crystal; space group; system; observed; method; result
spinel Ni3O4; -; -; -; DFT-PBE; net magnetic moment 0.00 μB per atom
NaBa2CuO4; P4/mmm; -; -; the RPA on the volume (on PBEsol's orbitals); volume by the RPA 16.04 Å³ per atom
ordered Ta0.5Nb0.5SCl3; #2; compare: mixture; -; LDA against the same mixture; energy in LDA above the mixture of its competing phases 74 meV per atom
ramsdellite MnO2; #62; -; density 4.83 g/cm³ (ramsdellite, measured specific gravity); r2SCAN+U+rVV10; "density 4.90 g/cm³; energy above competing phases 14 meV/atom"
LiCu2SnS4; I-42m; -; -; DFT-r2SCAN; net magnetic moment 0.00 μB per atom
FeMn3Cs2Sb4; #67; -; -; DFT-r2SCAN; "density 5.18 g/cm³; energy above competing phases 23 meV/atom; cohesive energy 2.95 eV/atom; states at Fermi level 0.58 per eV per atom"
Ag2Cs3O4; #63; -; -; r2SCAN+rVV10; net magnetic moment 0.00 μB per atom
Mn2FeO4; I41/amd; -; Mn2FeO4 (spinel): saturation moment per atom 0.221 μB; DFT-r2SCAN; "largest atomic moment 3.57 μB; magnetisation 0.62 T; size of the spin polarisation at Fermi level 100 %; lead of parallel spins over the best other order -246 meV per magnetic atom"
Mn4LaAs12; #204; treated as non-magnetic; -; DFT-r2SCAN; computed band gap 0.00 eV
Al3ZnLa2; #166; -; -; DFT-r2SCAN; computed band gap 0.00 eV
Ba5Bi3; P63/mcm; -; -; DFT-r2SCAN; volume 45.2 Å³ per atom
Ta2MnO6; #162; -; -; DFT-PBE; formation energy -2.48 eV per atom
TiS3; #11; -; -; DFT-PBE; net magnetic moment 0.00 μB per atom
Al3FeO6; #146; -; -; DFT-r2SCAN; "largest atomic moment 3.86 μB; magnetisation 0.00 T; lead of parallel spins over the best other order -1 meV per magnetic atom"
CaSb2; #11; -; band gap 0 eV (a metal, no gap); r2SCAN+rVV10; computed band gap 0.00 eV
ThCrF6; #13; -; -; r2SCAN+rVV10; formation energy -3.77 eV per atom